{"compound": "TaTiMo2P4", "space_group": "Amm2", "method": "BEEF-vdW", "V/N [Å³/atom]": 15.0}
{"compound": "LaZn", "space_group": "Imma", "method": "LAK", "remark": "doubtful: it includes the strain energy of another functional's geometry", "heat of formation [eV per atom]": -0.28, "lab value": "LaZn (Pm-3m): formation enthalpy -60 kJ/mol (give or take 0.053, at 298 K, by solution calorimetry in tin)"}
{"compound": "InGa4AsSb4", "space_group": "R3m", "method": "r2SCAN", "lattice parameter a [Å]": 4.333, "lattice parameter c [Å]": 53.25, "volumetric mass density [g cm⁻³]": 5.499, "mean distance to the closest neighbouring atom [Å]": 2.619}
{"compound": "TaMoN2", "space_group": "P-6", "method": "PBEsol", "V/N [Å³/atom]": 10.9}